First-principles data

r2SCAN+D3(BJ) gives InSe in C2/m (biaxially strained by -1% in the (100) plane) (remark: doubtful: it relaxed to a cell whose proportions differ from the given one's by over 8%) a volume per atom of 26.4 A^3/atom. HSE06 predicts that KMgBiCl6 in P312 (at 3 GPa) has a volume per atom of 26.8 A^3/atom. PBEsol predicts that Pt₇Ni₃ in C2/m (AFM stacking of FM (010) layers) has a volume per atom of 13.7 A^3/atom. PBEsol gives NbSn2PtTe7Se in Pm a volume per atom of 27.9 A^3/atom. PET-OMat-S (machine-learned potential) gives Ba₆Re₂N₆O in R-3 (biaxially strained by -1.6% in the (0001) plane) a volume per atom of 22.5 A^3/atom. PBEsol gives Ba2CuFeO3S in P4/nmm a volume per atom of 15.9 A^3/atom. When unstrained BiO2 (C2/c) is measured, the volume is 13.98 Å³/atom (diffraction). r2SCAN predicts that BiO₂ in C2/c (biaxially strained by +3% in the (001) plane) has a volume per atom of 14.7 A^3/atom. Measurements on unstrained VPd3 (I4/mmm) find a volume of 14.34 Å³/atom (diffraction). MEAM (force field) gives VPd3 in Fmmm (-1% biaxial strain in the (001) plane) a volume per atom of 14.4 A^3/atom. PET-MAD-S 1.6 (machine-learned potential) gives Nb₆Cr in C2/m a volume per atom of 17.2 A^3/atom. r2SCAN gives ZrCuAl in Imma (+3% uniaxial strain along [010]) a volume per atom of 16.5 A^3/atom. PET-OMat-S (machine-learned potential) gives B2 IrAl in Pm-3m (-0.75% biaxial strain in the (111) plane) a volume per atom of 13.6 A^3/atom. In experiments on C3H12GaN (R3m) at ambient pressure, the volume is 9.78 Å³/atom (150 K, diffraction). BEEF-vdW gives C₃H₁₂GaN in R3m (under 6 GPa) a volume per atom of 7.6 A^3/atom. In the lab, C4H6O2 (P21/c) at ambient pressure shows a volume of 8.96 Å³/atom (180 K, diffraction). HSE06+D3 predicts that C₄H₆O₂ in P2₁/c (under 6 GPa) has a volume per atom of 6.8 A^3/atom. BEEF-vdW gives SrAuIn2Ge in I4mm a volume per atom of 26.4 A^3/atom. r2SCAN gives Ti₂Nb₂NiAl₇ in Imm2 a volume per atom of 15.3 A^3/atom. MACE-MPA-0 (machine-learned potential) gives Hf5Ga2B3 in R-3m a volume per atom of 16.9 A^3/atom. optPBE-vdW gives InGa3N2As2 in R3m (at 8 GPa) a volume per atom of 17.2 A^3/atom. Experimentally, C6HBr2N3O6 (C2) at ambient pressure has a volume of 14.61 Å³/atom (296 K, diffraction). r2SCAN+rVV10 gives C₆HBr₂N₃O₆ in C2 (under 1.5 GPa) a volume per atom of 12.6 A^3/atom. r2SCAN gives Nb₃GaN in Cmcm (biaxially strained by +1.6% in the (001) plane) a volume per atom of 14.8 A^3/atom. PBEsol gives YRuZn₄ in F-43m a volume per atom of 15.1 A^3/atom. In experiments on ZnSe (P63mc), the volume is 22.39 Å³/atom (diffraction). HISS gives wurtzite ZnSe in P63mc a volume per atom of 22.7 A^3/atom. SevenNet-l3i5 (machine-learned potential) predicts that KIn3P2Te2 in P-4m2 has a volume per atom of 34.9 A^3/atom. BEEF-vdW gives Sr₃Mg₂Cu₂As₄ in P-3m1 a volume per atom of 24.3 A^3/atom. Experiment gives AuCl3 (P21/c) a volume of 26.81 Å³/atom (diffraction). HSE06+D3 gives AuCl3 in P21/c a volume per atom of 28.5 A^3/atom.